DFT results

Task: estimate the Boltzmann equation in PBEsol result for trigonal diyttrium dioxide sulfide (temperature: 300).
Answer: mean lattice thermal conductivity at 300 K by the Boltzmann equation in PBEsol 15.78 W/(m K), lattice thermal conductivity in its worst direction at 300 K by the Boltzmann equation in PBEsol 12.12 W/(m K), ratio of the best direction's lattice thermal conductivity to the worst's at 300 K by the Boltzmann equation in PBEsol 1.45, mean width of the phonons, as a share of their frequency, at 300 K by the Boltzmann equation in PBEsol 1.11 % and share of the lattice thermal conductivity that is tunnelling between modes at 300 K by the Boltzmann equation in PBEsol 0.75 %

Q: What does Boltzmann equation in PBEsol give for AgZn₂InSe₄ (I4̄2m) (temperature: 300)?
A: The mean lattice thermal conductivity at 300 K by the Boltzmann equation in PBEsol is 3.02 W/(m K), the lattice thermal conductivity in its worst direction at 300 K by the Boltzmann equation in PBEsol is 2.92 W/(m K), the ratio of the best direction's lattice thermal conductivity to the worst's at 300 K by the Boltzmann equation in PBEsol is 1.05, the mean width of the phonons, as a share of their frequency, at 300 K by the Boltzmann equation in PBEsol is 2.62 % and the share of the lattice thermal conductivity that is tunnelling between modes at 300 K by the Boltzmann equation in PBEsol is 3.63 %.

Q: What does Boltzmann equation in PBEsol give for rutile germanium(IV) oxide (P4₂/mnm) (temperature: 300)?
A: The mean lattice thermal conductivity at 300 K by the Boltzmann equation in PBEsol is 41.14 W/(m K), the lattice thermal conductivity in its worst direction at 300 K by the Boltzmann equation in PBEsol is 34.06 W/(m K), the ratio of the best direction's lattice thermal conductivity to the worst's at 300 K by the Boltzmann equation in PBEsol is 1.62, the mean width of the phonons, as a share of their frequency, at 300 K by the Boltzmann equation in PBEsol is 0.91 % and the share of the lattice thermal conductivity that is tunnelling between modes at 300 K by the Boltzmann equation in PBEsol is 0.59 %.
Experiment gives GeO2 (P42/mnm) a thermal conductivity of 52.9 W/(m K) (film, 1100 nm, along c, 300 K, time-domain thermoreflectance).

Q: What does Boltzmann equation in PBEsol give for Ag₂InGaTe₄ (I4̄) (temperature: 300)?
A: The mean lattice thermal conductivity at 300 K by the Boltzmann equation in PBEsol is 2.23 W/(m K), the lattice thermal conductivity in its worst direction at 300 K by the Boltzmann equation in PBEsol is 2.22 W/(m K), the ratio of the best direction's lattice thermal conductivity to the worst's at 300 K by the Boltzmann equation in PBEsol is 1.01, the mean width of the phonons, as a share of their frequency, at 300 K by the Boltzmann equation in PBEsol is 3.40 % and the share of the lattice thermal conductivity that is tunnelling between modes at 300 K by the Boltzmann equation in PBEsol is 3.32 %.

Q: What does Boltzmann equation in PBEsol give for rocksalt yttrium(III) nitride (Fm3̄m) (temperature: 300) (remark: without scattering by electrons)?
A: The mean lattice thermal conductivity at 300 K by the Boltzmann equation in PBEsol is 21.09 W/(m K), the lattice thermal conductivity in its worst direction at 300 K by the Boltzmann equation in PBEsol is 21.09 W/(m K) and the ratio of the best direction's lattice thermal conductivity to the worst's at 300 K by the Boltzmann equation in PBEsol is 1.00.

Q: What does Boltzmann equation in PBEsol give for AgZnInTe₃ (I4̄2d) (temperature: 300)?
A: The mean lattice thermal conductivity at 300 K by the Boltzmann equation in PBEsol is 2.69 W/(m K), the lattice thermal conductivity in its worst direction at 300 K by the Boltzmann equation in PBEsol is 2.41 W/(m K), the ratio of the best direction's lattice thermal conductivity to the worst's at 300 K by the Boltzmann equation in PBEsol is 1.17, the mean width of the phonons, as a share of their frequency, at 300 K by the Boltzmann equation in PBEsol is 2.23 % and the share of the lattice thermal conductivity that is tunnelling between modes at 300 K by the Boltzmann equation in PBEsol is 6.21 %.

Q: What does Boltzmann equation in PBEsol give for Mg₃NiO₄ (Pm3̄m) (temperature: 300) (remark: without scattering by spins)?
A: The mean lattice thermal conductivity at 300 K by the Boltzmann equation in PBEsol is 33.49 W/(m K), the lattice thermal conductivity in its worst direction at 300 K by the Boltzmann equation in PBEsol is 33.49 W/(m K) and the ratio of the best direction's lattice thermal conductivity to the worst's at 300 K by the Boltzmann equation in PBEsol is 1.00.

Task: estimate the Boltzmann equation in PBEsol result for Pb2P2Se6 (P21/c) (temperature: 300).
Answer: mean lattice thermal conductivity at 300 K by the Boltzmann equation in PBEsol 0.41 W/(m K), lattice thermal conductivity in its worst direction at 300 K by the Boltzmann equation in PBEsol 0.37 W/(m K), ratio of the best direction's lattice thermal conductivity to the worst's at 300 K by the Boltzmann equation in PBEsol 1.29, mean width of the phonons, as a share of their frequency, at 300 K by the Boltzmann equation in PBEsol 5.70 % and share of the lattice thermal conductivity that is tunnelling between modes at 300 K by the Boltzmann equation in PBEsol 29.40 %

Q: What does Boltzmann equation in PBEsol give for chalcopyrite BeSiAs₂ (I4̄2d) (temperature: 300)?
A: The mean lattice thermal conductivity at 300 K by the Boltzmann equation in PBEsol is 115.01 W/(m K), the lattice thermal conductivity in its worst direction at 300 K by the Boltzmann equation in PBEsol is 114.69 W/(m K), the ratio of the best direction's lattice thermal conductivity to the worst's at 300 K by the Boltzmann equation in PBEsol is 1.01, the mean width of the phonons, as a share of their frequency, at 300 K by the Boltzmann equation in PBEsol is 0.21 % and the share of the lattice thermal conductivity that is tunnelling between modes at 300 K by the Boltzmann equation in PBEsol is 0.36 %.

Q: What does Boltzmann equation in PBEsol give for zinc antimonate (P4₂/mnm) (temperature: 300, grain: 50)?
A: The mean lattice thermal conductivity at 300 K by the Boltzmann equation in PBEsol is 15.91 W/(m K), the lattice thermal conductivity in its worst direction at 300 K by the Boltzmann equation in PBEsol is 15.66 W/(m K), the ratio of the best direction's lattice thermal conductivity to the worst's at 300 K by the Boltzmann equation in PBEsol is 1.05, the mean width of the phonons, as a share of their frequency, at 300 K by the Boltzmann equation in PBEsol is 1.21 %, the share of the lattice thermal conductivity that is tunnelling between modes at 300 K by the Boltzmann equation in PBEsol is 2.30 % and the mean lattice thermal conductivity in grains of 50 nm at 300 K by the Boltzmann equation in PBEsol is 7.60 W/(m K).

Task: estimate the Boltzmann equation in PBEsol result for delafossite copper(I) gallium oxide (temperature: 300).
Answer: mean lattice thermal conductivity at 300 K by the Boltzmann equation in PBEsol 26.52 W/(m K), lattice thermal conductivity in its worst direction at 300 K by the Boltzmann equation in PBEsol 20.49 W/(m K), ratio of the best direction's lattice thermal conductivity to the worst's at 300 K by the Boltzmann equation in PBEsol 1.88, mean width of the phonons, as a share of their frequency, at 300 K by the Boltzmann equation in PBEsol 1.90 % and share of the lattice thermal conductivity that is tunnelling between modes at 300 K by the Boltzmann equation in PBEsol 1.00 %

Task: estimate the Boltzmann equation in PBEsol result for KGe₃As₃ (Pnma) (temperature: 300).
Answer: mean lattice thermal conductivity at 300 K by the Boltzmann equation in PBEsol 1.68 W/(m K), lattice thermal conductivity in its worst direction at 300 K by the Boltzmann equation in PBEsol 0.32 W/(m K), ratio of the best direction's lattice thermal conductivity to the worst's at 300 K by the Boltzmann equation in PBEsol 11.72, mean width of the phonons, as a share of their frequency, at 300 K by the Boltzmann equation in PBEsol 1.83 % and share of the lattice thermal conductivity that is tunnelling between modes at 300 K by the Boltzmann equation in PBEsol 6.23 %

Q: What does Boltzmann equation in PBEsol give for dilithium cyanamide (I4/mmm) (temperature: 300, grain: 20)?
A: The mean lattice thermal conductivity at 300 K by the Boltzmann equation in PBEsol is 13.94 W/(m K), the lattice thermal conductivity in its worst direction at 300 K by the Boltzmann equation in PBEsol is 13.01 W/(m K), the ratio of the best direction's lattice thermal conductivity to the worst's at 300 K by the Boltzmann equation in PBEsol is 1.11, the mean width of the phonons, as a share of their frequency, at 300 K by the Boltzmann equation in PBEsol is 1.86 %, the share of the lattice thermal conductivity that is tunnelling between modes at 300 K by the Boltzmann equation in PBEsol is 1.82 % and the mean lattice thermal conductivity in grains of 20 nm at 300 K by the Boltzmann equation in PBEsol is 6.54 W/(m K).

Task: estimate the Boltzmann equation in PBEsol result for Ba₃TaAs₃O (Pnma) (temperature: 300).
Answer: mean lattice thermal conductivity at 300 K by the Boltzmann equation in PBEsol 1.80 W/(m K), lattice thermal conductivity in its worst direction at 300 K by the Boltzmann equation in PBEsol 1.18 W/(m K), ratio of the best direction's lattice thermal conductivity to the worst's at 300 K by the Boltzmann equation in PBEsol 1.91, mean width of the phonons, as a share of their frequency, at 300 K by the Boltzmann equation in PBEsol 1.42 % and share of the lattice thermal conductivity that is tunnelling between modes at 300 K by the Boltzmann equation in PBEsol 7.30 %

Task: estimate the Boltzmann equation in PBEsol result for SrCu₂O₂ (I4₁/amd) (temperature: 300).
Answer: mean lattice thermal conductivity at 300 K by the Boltzmann equation in PBEsol 2.01 W/(m K), lattice thermal conductivity in its worst direction at 300 K by the Boltzmann equation in PBEsol 1.89 W/(m K), ratio of the best direction's lattice thermal conductivity to the worst's at 300 K by the Boltzmann equation in PBEsol 1.19, mean width of the phonons, as a share of their frequency, at 300 K by the Boltzmann equation in PBEsol 6.50 % and share of the lattice thermal conductivity that is tunnelling between modes at 300 K by the Boltzmann equation in PBEsol 17.00 %

Task: estimate the Boltzmann equation in PBEsol result for BiSc(PO4)2 (I-4m2) (temperature: 300, grain: 20).
Answer: mean lattice thermal conductivity at 300 K by the Boltzmann equation in PBEsol 3.12 W/(m K), lattice thermal conductivity in its worst direction at 300 K by the Boltzmann equation in PBEsol 2.70 W/(m K), ratio of the best direction's lattice thermal conductivity to the worst's at 300 K by the Boltzmann equation in PBEsol 1.47, mean width of the phonons, as a share of their frequency, at 300 K by the Boltzmann equation in PBEsol 3.15 %, share of the lattice thermal conductivity that is tunnelling between modes at 300 K by the Boltzmann equation in PBEsol 12.29 % and mean lattice thermal conductivity in grains of 20 nm at 300 K by the Boltzmann equation in PBEsol 2.02 W/(m K)

Task: estimate the Boltzmann equation in PBEsol result for Ga2Te2S (Cc) (temperature: 300).
Answer: mean lattice thermal conductivity at 300 K by the Boltzmann equation in PBEsol 3.28 W/(m K), lattice thermal conductivity in its worst direction at 300 K by the Boltzmann equation in PBEsol 2.58 W/(m K), ratio of the best direction's lattice thermal conductivity to the worst's at 300 K by the Boltzmann equation in PBEsol 1.62, mean width of the phonons, as a share of their frequency, at 300 K by the Boltzmann equation in PBEsol 1.27 % and share of the lattice thermal conductivity that is tunnelling between modes at 300 K by the Boltzmann equation in PBEsol 1.93 %

Q: What does Boltzmann equation in PBEsol give for barium metaantimonate (P3̄1m) (temperature: 300)?
A: The mean lattice thermal conductivity at 300 K by the Boltzmann equation in PBEsol is 7.17 W/(m K), the lattice thermal conductivity in its worst direction at 300 K by the Boltzmann equation in PBEsol is 3.56 W/(m K), the ratio of the best direction's lattice thermal conductivity to the worst's at 300 K by the Boltzmann equation in PBEsol is 2.52, the mean width of the phonons, as a share of their frequency, at 300 K by the Boltzmann equation in PBEsol is 1.04 % and the share of the lattice thermal conductivity that is tunnelling between modes at 300 K by the Boltzmann equation in PBEsol is 2.85 %.

Task: estimate the Boltzmann equation in PBEsol result for CuAlTeSe (Cc) (temperature: 300).
Answer: mean lattice thermal conductivity at 300 K by the Boltzmann equation in PBEsol 7.38 W/(m K), lattice thermal conductivity in its worst direction at 300 K by the Boltzmann equation in PBEsol 6.95 W/(m K), ratio of the best direction's lattice thermal conductivity to the worst's at 300 K by the Boltzmann equation in PBEsol 1.13, mean width of the phonons, as a share of their frequency, at 300 K by the Boltzmann equation in PBEsol 1.41 % and share of the lattice thermal conductivity that is tunnelling between modes at 300 K by the Boltzmann equation in PBEsol 1.21 %

Task: estimate the Boltzmann equation in PBEsol result for CdAlAsSe (R3m) (temperature: 300).
Answer: mean lattice thermal conductivity at 300 K by the Boltzmann equation in PBEsol 9.90 W/(m K), lattice thermal conductivity in its worst direction at 300 K by the Boltzmann equation in PBEsol 8.07 W/(m K), ratio of the best direction's lattice thermal conductivity to the worst's at 300 K by the Boltzmann equation in PBEsol 1.34, mean width of the phonons, as a share of their frequency, at 300 K by the Boltzmann equation in PBEsol 1.06 % and share of the lattice thermal conductivity that is tunnelling between modes at 300 K by the Boltzmann equation in PBEsol 0.56 %

Task: estimate the Boltzmann equation in PBEsol result for LiZn₂AlSe₄ (I4̄2m) (temperature: 300).
Answer: mean lattice thermal conductivity at 300 K by the Boltzmann equation in PBEsol 9.11 W/(m K), lattice thermal conductivity in its worst direction at 300 K by the Boltzmann equation in PBEsol 8.79 W/(m K), ratio of the best direction's lattice thermal conductivity to the worst's at 300 K by the Boltzmann equation in PBEsol 1.11, mean width of the phonons, as a share of their frequency, at 300 K by the Boltzmann equation in PBEsol 0.92 % and share of the lattice thermal conductivity that is tunnelling between modes at 300 K by the Boltzmann equation in PBEsol 0.97 %

Q: What does Boltzmann equation in PBEsol give for beryllium chromite (Pnma) (temperature: 300) (remark: without scattering by spins)?
A: The mean lattice thermal conductivity at 300 K by the Boltzmann equation in PBEsol is 34.25 W/(m K), the lattice thermal conductivity in its worst direction at 300 K by the Boltzmann equation in PBEsol is 31.42 W/(m K) and the ratio of the best direction's lattice thermal conductivity to the worst's at 300 K by the Boltzmann equation in PBEsol is 1.24.

Q: What does Boltzmann equation in PBEsol give for Sc3AlO6 (Cmc21) (temperature: 300)?
A: The mean lattice thermal conductivity at 300 K by the Boltzmann equation in PBEsol is 4.56 W/(m K), the lattice thermal conductivity in its worst direction at 300 K by the Boltzmann equation in PBEsol is 3.44 W/(m K), the ratio of the best direction's lattice thermal conductivity to the worst's at 300 K by the Boltzmann equation in PBEsol is 1.63, the mean width of the phonons, as a share of their frequency, at 300 K by the Boltzmann equation in PBEsol is 2.37 % and the share of the lattice thermal conductivity that is tunnelling between modes at 300 K by the Boltzmann equation in PBEsol is 17.01 %.

Task: estimate the Boltzmann equation in PBEsol result for TiSbO₄ (P1̄) (temperature: 300).
Answer: mean lattice thermal conductivity at 300 K by the Boltzmann equation in PBEsol 3.12 W/(m K), lattice thermal conductivity in its worst direction at 300 K by the Boltzmann equation in PBEsol 2.64 W/(m K), ratio of the best direction's lattice thermal conductivity to the worst's at 300 K by the Boltzmann equation in PBEsol 1.42, mean width of the phonons, as a share of their frequency, at 300 K by the Boltzmann equation in PBEsol 3.24 % and share of the lattice thermal conductivity that is tunnelling between modes at 300 K by the Boltzmann equation in PBEsol 22.81 %

Q: What does Boltzmann equation in PBEsol give for magnesium zirconium trioxide (R3̄) (temperature: 300)?
A: The mean lattice thermal conductivity at 300 K by the Boltzmann equation in PBEsol is 8.40 W/(m K), the lattice thermal conductivity in its worst direction at 300 K by the Boltzmann equation in PBEsol is 8.27 W/(m K), the ratio of the best direction's lattice thermal conductivity to the worst's at 300 K by the Boltzmann equation in PBEsol is 1.05, the mean width of the phonons, as a share of their frequency, at 300 K by the Boltzmann equation in PBEsol is 2.00 % and the share of the lattice thermal conductivity that is tunnelling between modes at 300 K by the Boltzmann equation in PBEsol is 4.85 %.

Q: What does Boltzmann equation in PBEsol give for SrPd₃O₆ (Cmmm) (temperature: 300) (remark: without scattering by electrons)?
A: The mean lattice thermal conductivity at 300 K by the Boltzmann equation in PBEsol is 28.52 W/(m K), the lattice thermal conductivity in its worst direction at 300 K by the Boltzmann equation in PBEsol is 27.11 W/(m K) and the ratio of the best direction's lattice thermal conductivity to the worst's at 300 K by the Boltzmann equation in PBEsol is 1.10.

Task: estimate the Boltzmann equation in PBEsol result for La₃Ga₅HfO₁₄ (P321) (temperature: 300).
Answer: mean lattice thermal conductivity at 300 K by the Boltzmann equation in PBEsol 1.21 W/(m K), lattice thermal conductivity in its worst direction at 300 K by the Boltzmann equation in PBEsol 1.09 W/(m K), ratio of the best direction's lattice thermal conductivity to the worst's at 300 K by the Boltzmann equation in PBEsol 1.34, mean width of the phonons, as a share of their frequency, at 300 K by the Boltzmann equation in PBEsol 4.58 % and share of the lattice thermal conductivity that is tunnelling between modes at 300 K by the Boltzmann equation in PBEsol 46.23 %

Q: What does Boltzmann equation in PBEsol give for Ge(TeO₃)₂ (P2₁/c) (temperature: 300)?
A: The mean lattice thermal conductivity at 300 K by the Boltzmann equation in PBEsol is 5.24 W/(m K), the lattice thermal conductivity in its worst direction at 300 K by the Boltzmann equation in PBEsol is 3.03 W/(m K), the ratio of the best direction's lattice thermal conductivity to the worst's at 300 K by the Boltzmann equation in PBEsol is 2.80, the mean width of the phonons, as a share of their frequency, at 300 K by the Boltzmann equation in PBEsol is 1.50 % and the share of the lattice thermal conductivity that is tunnelling between modes at 300 K by the Boltzmann equation in PBEsol is 4.00 %.

Q: What does Boltzmann equation in PBEsol give for orthorhombic indium(II) sulfide (temperature: 300)?
A: The mean lattice thermal conductivity at 300 K by the Boltzmann equation in PBEsol is 4.36 W/(m K), the lattice thermal conductivity in its worst direction at 300 K by the Boltzmann equation in PBEsol is 2.50 W/(m K), the ratio of the best direction's lattice thermal conductivity to the worst's at 300 K by the Boltzmann equation in PBEsol is 2.55, the mean width of the phonons, as a share of their frequency, at 300 K by the Boltzmann equation in PBEsol is 2.22 % and the share of the lattice thermal conductivity that is tunnelling between modes at 300 K by the Boltzmann equation in PBEsol is 2.34 %.

Q: What does Boltzmann equation in PBEsol give for β-distrontium silicate (P2₁/c) (temperature: 300)?
A: The mean lattice thermal conductivity at 300 K by the Boltzmann equation in PBEsol is 1.69 W/(m K), the lattice thermal conductivity in its worst direction at 300 K by the Boltzmann equation in PBEsol is 1.42 W/(m K), the ratio of the best direction's lattice thermal conductivity to the worst's at 300 K by the Boltzmann equation in PBEsol is 1.49, the mean width of the phonons, as a share of their frequency, at 300 K by the Boltzmann equation in PBEsol is 3.60 % and the share of the lattice thermal conductivity that is tunnelling between modes at 300 K by the Boltzmann equation in PBEsol is 26.00 %.